Calculated properties

orthorhombic Mo5Nb (space group Cmmm) by r2SCAN => bulk modulus B 256 GPa
CsCl-type CoTi, treated as non-magnetic by r2SCAN => bulk modulus B 195 GPa [lab value: CoTi (Pm-3m): bulk modulus = 154 GPa]
hexagonal Ca5Sb3Cl (space group P6_3/mcm) by r2SCAN+rVV10 => bulk modulus B 45 GPa
cubic FeCo2Si (space group Fm-3m) by r2SCAN => bulk modulus B 227 GPa
La2Mo4O15 (space group P-1), no spin by r2SCAN => bulk modulus B 55 GPa
antiperovskite Sc3AlC (space group Pm-3m) by r2SCAN => bulk modulus B 106 GPa
half-Heusler MgNiBi (space group F-43m) by r2SCAN => bulk modulus B 78 GPa
orthorhombic RhCa (space group Cmcm) by r2SCAN => bulk modulus B 71 GPa
tetragonal V4SiSb2 (space group I4/mcm) by r2SCAN => bulk modulus B 89 GPa
monoclinic W2Tb2C3 (space group C2/m) by r2SCAN => bulk modulus B 179 GPa
namansilite (MnNaSi2O6) by r2SCAN+U => bulk modulus B 129 GPa
hexagonal Ca5P3O12Br (space group P6_3/m) by r2SCAN => bulk modulus B 78 GPa
cubic Cs2B6H6 (space group Fm-3m) by r2SCAN => bulk modulus B 14 GPa
spinel Al2HgS4 by r2SCAN => bulk modulus B 88 GPa
monoclinic Al2FeLi3O6 (space group C2/m) by r2SCAN+U => bulk modulus B 147 GPa
GaCr3S6 (space group I41/amd) by r2SCAN => bulk modulus B 76 GPa
tetragonal SnHgCs2Se4 (space group I-42m) by r2SCAN => bulk modulus B 20 GPa
monoclinic Zr2Y3N4 (space group C2/m) by r2SCAN => bulk modulus B 160 GPa
CoCu8 (space group I4/mmm) by r2SCAN => bulk modulus B 162 GPa
Ba2SrPd (space group Immm) by r2SCAN => bulk modulus B 13 GPa
full-Heusler InMnCu2 by r2SCAN => bulk modulus B 111 GPa
monoclinic MgSb2O6 (space group C2/m) by r2SCAN => bulk modulus B 112 GPa
orthorhombic NiVGe (space group Pnma) by r2SCAN => bulk modulus B 156 GPa
hexagonal La5Sb3 (space group P6_3/mcm) by r2SCAN => bulk modulus B 55 GPa